Simulation summary

crystal; symmetry; system; method; result; experimental value
CoCu6; R-3m, rhombohedral; -; PBEsol; "unit-cell edge length a 2.501 Å; c 43.40 Å; density 9.331 g cm⁻³; nearest-neighbor distance averaged over all atoms 2.501 Å"; -
Ti4W5; I4/mmm, tetragonal; -; r2SCAN; "unit-cell edge length a 9.582 Å; c 3.162 Å; density 12.71 g cm⁻³; nearest-neighbor distance averaged over all atoms 2.714 Å; smallest first-neighbour distance of tungsten 2.705 Å; first-shell W bond distance (max.) 3.162 Å"; -
silver gallium selenide (AgGaSe2); Ama2, orthorhombic; -; r2SCAN; "unit-cell edge length a 8.359 Å; lattice parameter b 8.448 Å; c 11.40 Å; density 5.538 g cm⁻³; nearest-neighbor distance averaged over all atoms 2.447 Å"; AgGaSe2 (chalcopyrite, I-42d): density = 5.84 g/cm³ (X-ray)
C10H4Br2N4S4; P2_1/c, monoclinic; pressure: 1 GPa; r2SCAN+D3(BJ); "unit-cell edge length a 11.03 Å; lattice parameter b 6.117 Å; c 10.56 Å; density 2.314 g cm⁻³; nearest-neighbor distance averaged over all atoms 1.347 Å; smallest first-neighbour distance of hydrogen 1.078 Å"; C10H4Br2N4S4 (P21/c): a = 11.234, b = 6.05, c = 11.38 Å (single crystal, 296 K, single-crystal X-ray diffraction, on the paper's own axes)
Ga4AlSb5; Cm; -; r2SCAN; "unit-cell edge length a 7.531 Å; lattice parameter b 4.348 Å; c 17.89 Å; density 5.237 g cm⁻³; nearest-neighbor distance averaged over all atoms 2.658 Å; angle between the a and c axes of the conventional cell 98.06 degrees"; -
Sr2Au4AgSn3; P-4m2, tetragonal; biaxial ε∥ = -1%, (001) plane; r2SCAN; "unit-cell edge length a 4.683 Å; c 11.13 Å; density 9.709 g cm⁻³; nearest-neighbor distance averaged over all atoms 2.878 Å; smallest first-neighbour distance of silver 2.760 Å; first-shell Ag bond distance (max.) 2.760 Å"; -
Sc4AuAg2Cd; R-3m, rhombohedral; +1% [0001] uniaxial strain; r2SCAN; "unit-cell edge length a 4.844 Å; c 24.00 Å; density 7.201 g cm⁻³; nearest-neighbor distance averaged over all atoms 2.911 Å; smallest first-neighbour distance of cadmium 3.014 Å; first-shell Cd bond distance (max.) 3.342 Å"; -
Fr3K2AgSbP; R3m, rhombohedral; -; r2SCAN; "unit-cell edge length a 6.220 Å; c 28.63 Å; density 5.233 g cm⁻³; nearest-neighbor distance averaged over all atoms 3.221 Å"; -
Ga2Au2Sn; P3m1; -; r2SCAN; "unit-cell edge length a 4.184 Å; c 7.025 Å; density 10.16 g cm⁻³; nearest-neighbor distance averaged over all atoms 2.674 Å"; -
Ba4Ni; Fdd2; +1% biaxial strain in the (001) plane; r2SCAN; "unit-cell edge length a 15.04 Å; lattice parameter b 15.40 Å; c 9.059 Å; density 3.851 g cm⁻³; nearest-neighbor distance averaged over all atoms 3.065 Å; smallest first-neighbour distance of nickel 3.003 Å"; -
Ca3CoC4; C2/m; -; r2SCAN; "unit-cell edge length a 15.19 Å; lattice parameter b 3.587 Å; c 4.614 Å; density 3.088 g cm⁻³; nearest-neighbor distance averaged over all atoms 1.835 Å; angle between the a and c axes of the conventional cell 103.6 degrees"; -
V4Ru8Ga3Si; Pmmm, orthorhombic; -1% [010] uniaxial strain; r2SCAN; "unit-cell edge length a 5.974 Å; lattice parameter b 5.897 Å; c 5.992 Å; density 9.830 g cm⁻³; nearest-neighbor distance averaged over all atoms 2.571 Å; smallest first-neighbour distance of silicon 2.563 Å"; -